First-principles data

At the PET-MAD-S 1.6 (machine-learned potential) level, HfTiWN3 (P3m1) (remark: doubtful: it relaxed to a cell whose proportions differ from the given one's by over 8%; without LO-TO splitting) shows an ω_max(Γ) of 580 1/cm.
According to PET-OMAD-S (machine-learned potential), CaAl2HfO6 (P4/mmm) (at 6 GPa) (remark: without LO-TO splitting) has an ω_max(Γ) of 874 1/cm.
Experiment gives LiInS2 (Pna21) a highest zone-centre phonon of 400.4 cm⁻¹ (single crystal, polarized infrared reflectivity fit). According to PBEsol, chalcopyrite lithium indium disulfide (remark: without LO-TO splitting) has an ω_max(Γ) of 400 1/cm.
According to LDA, LiICl2 (R-3m) (remark: without LO-TO splitting) has an ω_max(Γ) of 443 1/cm.
At the GFN1-xTB (tight binding) level, B6N5Sb (R32, rhombohedral) (remark: without LO-TO splitting) shows an ω_max(Γ) of 1384 1/cm.
At the PBE level, a 2D slab of indium(II) sulfide (InS) (fixed InSe cell) (remark: without LO-TO splitting) shows an ω_max(Γ) of 251 1/cm.
At the LDA level, SnGeSi4 (P3m1, trigonal) (under uniaxial strain of +0.75% in the [1-100] direction) (remark: without LO-TO splitting) shows an ω_max(Γ) of 477 1/cm.
According to PBE+D3(BJ), zirconium chloride (ZrCl4) (P2/c, monoclinic) (remark: without LO-TO splitting) has an ω_max(Γ) of 397 1/cm.